First-principles data

| crystal | symmetry | system | theory | remark | result | observed |
|---|---|---|---|---|---|---|
| tetragonal CaTiO2S | P4/mmm | at the lattice parameters of CaTiO2Se | HSE | - | theoretical band gap 2.12 eV | - |
| rhombohedral lead metasilicate (PbSiO3) | R32 | - | MACE-MPA-0 (machine-learned potential) | - | volume 11.9 Å³/atom | PbSiO3 (P2/c): volume = 14.79 Å³/atom (diffraction) |
| hexagonal Cu3PSb | P-6m2 | - | PBE+D3 | - | volume 18.9 Å³/atom | - |
| LiInF2 | P4/mmm | - | HSE06@PBE | - | theoretical smallest direct gap 1.443 eV | - |
| orthorhombic SnHfO4 | Cmmm | at the lattice parameters of SnGeO4 | HSE06@PBE | - | theoretical band gap 5.20 eV | - |
| cubic Pd2LiBi | Pm-3m | - | GGA-PBEsol | - | density 10.70 g/cm³; mean distance to the nearest neighbour 2.673 Å; lattice constant a 6.434 Å | - |
| 2H-WSe2 | P63/mmc | -1% biaxial strain in the (0001) plane | GW (G0W0 from LDA) | doubtful | theoretical band gap 1.16 eV | unstrained WSe2 (2H, P63/mmc): band gap = 1.2 eV (bulk, indirect) |
| monoclinic GePb3C3Sn | Pm | - | RPBE | - | density of states within about 0.2 eV of the Fermi level 0.167 states/eV per atom | - |
| cubic RuSi2 | Fm-3m | - | r²SCAN | - | density of states at the Fermi level 0.792 states/eV per atom | - |
| monoclinic TaNb3C4 | C2/m | - | PET-OMat-S (machine-learned potential) | without LO-TO splitting | highest zone-center phonon frequency 641 cm-1 | - |
| rhombohedral RbKSn2O3 | R-3m | - | GW (G0W0 from PBE) | - | theoretical band gap 1.63 eV | - |
| BaPbSr2Hf4O12 | I4/mmm | - | SCAN | - | theoretical band gap 3.72 eV | - |
| zincblende zinc sulfide | F-43m | uniaxial strain ∥ [111]: +1.5% | Stillinger-Weber (force field) | - | energy relative to the unstrained cell 0.868 meV/atom; uniaxial stress, positive in tension 0.778 GPa | - |
| TaNi3Cu3Ga | Pmmm | -0.8% uniaxial strain along [100] | GGA-PBE | - | volume 12.6 Å³/atom | - |
| cadmium bromide (CdBr2) | - | freestanding sheet, at the lattice parameters of CdCl2 | HSE06@PBE | - | theoretical band gap 4.42 eV | - |
| orthorhombic Ba2SrTi3O9 | Pmm2 | - | r²SCAN | - | volume 12.6 Å³/atom | - |